formula; symmetry; system; functional; remark; result; lab value
Pt3Rh3Al2; Pmmm; lattice fixed to that of Pt3Cu3Al2; HSE06; -; calculated band gap 0.00 eV; -
Mn3NbZn8; P3m1; -; PET-OMat-S (machine-learned potential); -; volume 14.6 Å³/atom; -
CdGaAsSe; R3m; -; PET-OMat-S (machine-learned potential); -; "elastic constant C44 22.18 GPa; Poisson's ratio (Hill average) 0.286; longitudinal speed of sound in a polycrystal 3.967 km/s; transverse speed of sound in a polycrystal 2.173 km/s; elastic Debye temperature 241.5 K"; -
Pd2Au8InSn; P-1; under biaxial strain of -1.5% in the (001) plane; r2SCAN; -; "longest distance from Sn to its first shell of neighbours 3.080 Å; strain normal to the (001) plane 2.430 %"; -
wurtzite-stannite Ag2HgSnSe4; -; -; PET-OMAD-S+D3(BJ) (machine-learned potential); -; volume 26.3 Å³/atom; volume = 27.13 Å³/atom (diffraction)
ordered Mg0.2Hg0.2Zn0.6S; Imm2; lattice fixed to that of MgHgZn3Se5; PBEsol; -; hole mass (harmonic mean over directions) 0.371 m_e; -
Ir6LiAl5; Cmmm; +1% uniaxial strain parallel to [001]; MS-PBEl; -; calculated band gap 0.00 eV; -
ordered Hg0.2Zn0.8S; I-4; -; r2SCAN; -; volume 20.7 Å³/atom; -
Rh8Ge; I4/mmm; -; PBEsol; -; "density 12.15 g/cm³; mean distance to the nearest neighbour 2.672 Å; lattice constant a 8.027 Å; lattice constant c 3.801 Å; mean distance from the Rh site to its 12 nearest neighbours 2.679 Å"; -
Ge6S2SeTe3; C2/m; -; PBEsol; doubtful: the gap is so narrow that the bands may be crossed or inverted; calculated smallest direct gap 0.040 eV; -
ordered In2P0.5Sb0.5Bi; I-4; -; PET-OMAD-S (machine-learned potential); -; lowest optical phonon at the zone centre (negative if imaginary) 28.86 cm⁻¹; -
Hg2ZnSeTe2; P3m1; -; r2SCAN; -; "lattice constant a 4.437 Å; lattice constant c 10.98 Å; density 7.102 g/cm³; mean distance to the nearest neighbour 2.696 Å; shortest distance from Hg to its first shell of neighbours 2.667 Å; longest distance from Hg to its first shell of neighbours 2.801 Å"; -
PS; P-3m1; -; GW (G0W0 from r2SCAN); doubtful; calculated band gap 0.66 eV; -
NiAgBr6; C2/m; -; r2SCAN+D3(BJ); -; energy of formation -0.43 eV/atom; -
ordered NaAlAs0.75P0.25; P1; lattice fixed to that of Na4In4As3P; LDA; doubtful: the gap is so narrow that the bands may be crossed or inverted; calculated band gap 0.06 eV; -
Au3PSe4; Pmn21; -; HSE06; -; "calculated smallest direct gap 1.436 eV; hole mass (harmonic mean over directions) 0.671 m_e"; -
HfSn2Te6; -; two-dimensional (2D) nanosheet; r2SCAN+rVV10; -; work function 5.49 eV; -
InBN2; P3m1; lattice fixed to that of GaBN2; PBEsol; -; "mean distance to the nearest neighbour 1.611 Å; mean distance from the In site to its 4 nearest neighbours 1.952 Å"; -
CdZn4S2Se3; Imm2; -3% biaxial strain in the (100) plane, other dimensions held; r2SCAN; -; mean electron mass 0.16 m_e; -
Al5P2AsSb2; Imm2; -; PBEsol; -; energy of formation -0.30 eV/atom; -
discandium carbide; P-3m1; -2.25% biaxial strain parallel to (0001), zero out-of-plane strain; HSE06; -; calculated band gap 0.00 eV; -
BaFeNiP2; F222; -; PBEsol; -; net moment 0.00 μB/atom; -
CrCo8; I4/mmm; -; PET-OMat-S (machine-learned potential); -; volume 10.9 Å³/atom; -
Ca3MgZn2N2P2; Pm; -; PET-OMat-S (machine-learned potential); -; energy of formation -0.78 eV/atom; -